compound & space group & system & functional & remark & highest Γ-point phonon frequency [cm⁻¹] & experiment \\
\hline
Sr4BaO5 & I4/mmm, No. 139 & - & DFT-r2SCAN & without LO-TO splitting & 448 & - \\
CaSn2Sb & P4/mmm, No. 123 & -3% biaxial strain in the (001) plane & PET-OMat-S (machine-learned potential) & without LO-TO splitting & 172 & - \\
Ag2ZnZrTe4 & I-4, No. 82 & - & DFT-r2SCAN & without LO-TO splitting & 219 & - \\
RhPSe & P213, No. 198 & - & PET-MAD-S 1.6 (machine-learned potential) & without LO-TO splitting & 379 & - \\
InN (indium nitride) & F-43m, No. 216 & at 5 GPa & DFT (LDA) & without LO-TO splitting & 493 & InN (F-43m): highest zone-centre phonon 457 cm⁻¹ (film, Raman scattering) \\
AgPbAlTe3 & Cm, No. 8 & - & DFT-HSE06 & without LO-TO splitting & 322 & - \\
Ta2CrIr & P4/mmm & - & HISS & without LO-TO splitting & 310 & - \\
LuTaS4 & C2/c & +1% uniaxial strain along [001] & PET-MAD-S 1.6 (machine-learned potential) & without LO-TO splitting & 439 & - \\
Mg3Hg2Te5 & R3m, No. 160 & at 4 GPa & HSEsol & without LO-TO splitting & 304 & - \\
Ti3Al5 & Fmm2, No. 42 & - & EAM (force field) & doubtful: it relaxed to a cell whose proportions differ from the given one's by over 8%; without LO-TO splitting & 283 & - \\
Cs2SnHgI6 & R-3, No. 148 & - & DFT-r2SCAN & doubtful; without LO-TO splitting & 105 & - \\
InSbSe3 & Cmc21, No. 36 & +1.5% uniaxial strain along [100] & r2SCAN+D3(BJ) & without LO-TO splitting & 223 & - \\
Hf2ZrCN2 & P3m1 & - & PET-MAD-S 1.6 (machine-learned potential) & without LO-TO splitting & 573 & - \\
Cs2SrSnTe4 & I-42m & - & DFT-PBEsol & without LO-TO splitting & 175 & - \\
Mg3Zn2Cu & Cmmm, No. 65 & on the lattice of Mg3Au2Cu & PET-OMat-S (machine-learned potential) & without LO-TO splitting & 252 & - \\
YBi3O4Se2 & Amm2, No. 38 & +1% biaxial strain in the (001) plane & DFT-PBEsol & without LO-TO splitting & 510 & - \\